Within GGA-PBEsol, ScCu (R$\bar{3}$m, No. 166) is found to have a mean density of states in a window of roughly ±0.4 eV centred on E$_F$ of 0.825 states/eV per atom. A (001) slab of MnSe (about 8 Å thick, with Ni for the outermost Mn) was studied in GGA-PBE, where its net magnetization equals 0.63 μ_B/atom. Within GGA-PBEsol, the (1 0 0) surface plane of MoFeGa (I4mm, No. 107) (5.7 Å film) (remark: doubtful) is found to have a vacuum work function of 4.32 eV. The (0 1 0) surface plane of Na$_2$MnCl$_4$ (Pbam, No. 55) (18.1 Å film) was studied in GGA-PBE, where its highest spin magnetic moment among all atomic sites equals 4.334 Bohr magnetons. A S atom occupying a Cl lattice site ($\mathrm{S_{Cl}}$) in LiCl (Immm, No. 71) (under +1.6% of biaxial strain in the (110) plane, 1 in 16) was studied in GGA-PBE, where its calculated widest band gap in the vicinity of the Fermi level equals 4.975 eV and its calculated energy gap between occupied and unoccupied states equals 0.304 eV. In experiments on undoped LiCl (phase not stated), the band gap is 9.4 eV (minimum gap). An Y atom occupying a La lattice site ($\mathrm{Y_{La}}$) in LaRu$_3$B$_2$ (P6/mmm, No. 191) (25% Y) was studied in GGA-PBEsol, where its mean density of states in a window of roughly ±0.4 eV centred on E$_F$ equals 0.722 states/eV per atom. Within DFT-LDA, ordered SiSe$_{0.5}$S$_{1.5}$ (Cm, No. 8) (remark: doubtful: it includes the strain energy of another functional's geometry) is found to have an excess enthalpy over a mechanical mixture of C2/c SiSe$_2$ and C2/c SiS$_2$ of 4.155 meV per atom. A neutral O vacancy ($\mathrm{V_{O}}$) (site 3 of 4) in ordered Zr$_{0.5}$Ti$_{0.5}$O$_2$ (P2$_1$/m, No. 11) (24-atom cell) was studied in GGA-PBEsol, where its average nearest-neighbor outward relaxation at the defect site equals 0.024 angstrom and its maximum host-atom displacement equals 0.215 angstrom. Within DFT-LDA, the (010) surface of Hg2Zn3S4Se (Imm2) (7.9 Å film) is found to have a surface formation energy of 0.48 J/m2. Within r²SCAN, a Zn atom occupying a Sr lattice site ($\mathrm{Zn_{Sr}}$) in rock-salt SrTe (Fm$\bar{3}$m, No. 225) (1 in 16) is found to have a calculated widest band gap in the vicinity of the Fermi level of 2.026 eV and a calculated energy gap between occupied and unoccupied states of 2.026 eV. Experimentally, undoped SrTe (Fm-3m) has a smallest direct gap of 3.6 eV (optical spectroscopy). A neutral Ga interstitial ($\mathrm{Ga_{i}}$) in ordered Ga$_{0.25}$Al$_{0.75}$N (P3m1, No. 156) (32-atom cell, from the pure elements) was studied in GGA-PBEsol, where its formation energy equals 9.10 eV. The (1 0 0) surface plane of In$_2$AlAs$_3$ (I$\bar{4}$m2, No. 119) (4.2 Å film) was studied in HSE06@PBE, where its valence band maximum below the vacuum level equals 5.53 eV. Within GGA-PBE, a neutral N interstitial ($\mathrm{N_{i}}$) in AlN (36-atom cell) is found to have a net spin magnetic moment per cell of 1 Bohr magnetons and a highest spin magnetic moment among all atomic sites of 0.391 Bohr magnetons. Within GLLB-SC, the (11$\bar{2}$0) surface plane of InAl$_2$P$_3$ (P3m1, No. 156) (6.0 Å film) is found to have a calculated minimum direct energy gap of 1.798 eV. Within r²SCAN, ordered Si$_{0.5}$Ge$_{0.5}$ (P$\bar{6}$m2, No. 187) is found to have a calculated widest band gap in the vicinity of the Fermi level of 0.361 eV and a calculated energy gap between occupied and unoccupied states of 0.361 eV. Experimentally, Si0.5Ge0.5 (alloy, amorphous) has an optical gap of 1.43 eV (film, hydrogenated a-Si,Ge:H, about 50 at.% Ge, magnetron sputtered, Tauc plot). The (11$\bar{2}$0) surface plane of ordered Ga$_{0.5}$Al$_{0.5}$N (P3m1, No. 156) (4.7 Å film) was studied in DFT-LDA, where its valence band maximum below the vacuum level equals 5.71 eV. The (0 1 0) surface plane of InAl$_3$AsBi$_3$ (Cm, No. 8) (8.9 Å film) was studied in r²SCAN+rVV10, where its EA equals 3.92 eV. Within GGA-PBE, InGaAlAs$_3$ (P3m1, No. 156) is found to have a calculated minimum direct energy gap of 0.237 eV. ZrNb$_2$ (Fd$\bar{3}$m, No. 227) was studied in TPSS, where its mean density of states in a window of roughly ±0.4 eV centred on E$_F$ equals 1.557 states/eV per atom. Within GGA-PBEsol, Sn3Si4Ge7 (Cm) is found to have an a of 17.77 angstrom, a unit-cell parameter b of 4.093 angstrom, a lattice constant c of 10.02 angstrom and a lattice parameter β (conventional cell) of 111.8 deg. Within PET-OMAD-S (machine-learned potential), a Zn atom occupying an In lattice site ($\mathrm{Zn_{In}}$) in InSb (P3m1, No. 156) (1 in 18) is found to have an energy of substitution of 0.35 eV. A Ga atom occupying a Ni lattice site ($\mathrm{Ga_{Ni}}$) in ilmenite-type NiTiO$_3$ (1 in 8) was studied in r²SCAN, where its net spin magnetic moment per cell equals 13 Bohr magnetons and its highest spin magnetic moment among all atomic sites equals 1.595 Bohr magnetons. Within DFT-LDA, GeGa$_2$Te$_4$ (R3m, No. 160) (remark: doubtful: it includes the strain energy of another functional's geometry) is found to have a formation enthalpy of -0.17 eV/atom. An isolated sheet of In$_3$GaSe$_3$S (Pm, No. 6) (2 layers) was studied in PBE+D3(BJ), where its harmonic average of the effective mass of holes over crystal directions equals 2.138 m_e.